Simulation summary

CaBi2O(BO3)2 (space group Pnma) by HSE06 -> calculated energy gap 4.38 eV
Pb2ZrO6 (space group P42/mnm) by r²SCAN -> calculated energy gap 1.29 eV
F20O5Te4W (space group P-1) by r2SCAN+rVV10 -> calculated energy gap 4.11 eV
O9SmTa3 (space group Pmc21) by r²SCAN (remark: 4f levels left out) -> calculated energy gap 3.35 eV
Mn2N9Ni2Th5 (space group I4/mmm) by HSE06 -> calculated energy gap 0.00 eV
CaIr4O18Sr5 (space group Pc) by HSE06 -> calculated energy gap 2.21 eV
Na8Au2Te5Br2Cl28 (space group P-1) by HSE06 -> calculated energy gap 3.19 eV
BaCr2O8Rb2 (space group R-3m) by HSE06 -> calculated energy gap 4.46 eV
BeCa15O48Se15Zr (space group P1) by r2SCANh -> calculated energy gap 4.98 eV
O7P2V (space group C2/c) by HSE06 -> calculated energy gap 4.29 eV
AsGa2In2O10Tl (space group P-1) by HSE06 -> calculated energy gap 2.86 eV
calcium sulphate (space group P6222) by HSE06 -> calculated energy gap 7.66 eV
F5KSi (space group R3m) by r²SCAN -> calculated energy gap 6.72 eV
In3P3S8Se4 (space group C2) by HSE06+D3 -> calculated energy gap 3.06 eV
B3ClS4 (space group Cmc21) by HSE06 -> calculated energy gap 3.65 eV
Al2BO6Sc (space group Pnma) by r²SCAN -> calculated energy gap 5.16 eV
Gd2Li6N6U (space group P-31m) by HSE06 -> calculated energy gap 2.42 eV
CaHg2Cd3F12 (space group Pmm2) by DD-RSH-CAM with spin-orbit coupling -> calculated energy gap 7.13 eV
Mg32S6Se25Te (space group P3m1) by r²SCAN -> calculated energy gap 3.40 eV
K2LiTe (space group R3m) by r2SCAN+rVV10 -> calculated energy gap 0.00 eV
CdS2Sr (space group R-3m) by r2SCAN+rVV10 -> calculated energy gap 2.74 eV
As2B3P (space group Cmc21) by HSE06+D3 -> calculated energy gap 1.74 eV
CsO8Pd2Rh2 (space group C2/m) by r²SCAN -> calculated energy gap 0.00 eV
O5Pb3Ti (space group P21) by G0W0 with spin-orbit coupling -> calculated energy gap 3.88 eV
wurtz-kesterite Li2S4SnZn by HSE06 -> calculated energy gap 3.37 eV [expt.: band gap = 2.87 eV (powder, diffuse reflectance)]
magnesium indium sulfide (space group Pnma) by G0W0 with spin-orbit coupling -> calculated energy gap 3.09 eV
CuGa2O2(PO4) (space group C2/m) by HSE06 -> calculated energy gap 3.16 eV
Ruddlesden-Popper Hf2O7Sr3 (space group Cmc21) by HSE06 -> calculated energy gap 5.84 eV
Cs3KO4STe (space group Pmn21) by HSE06 -> calculated energy gap 3.26 eV
cubic sodium tantalum oxide (space group Pm-3m) by HSE06 -> calculated energy gap 3.76 eV [expt.: NaTaO3 (perovskite, Pnma): band gap = 4.0 eV (approximate)]
CoTe3 (space group Pnnm) by r2SCAN+rVV10 -> calculated energy gap 0.00 eV
Ba3ClF5Hf2K2O5 (space group P4/nmm) by HSE06 -> calculated energy gap 5.12 eV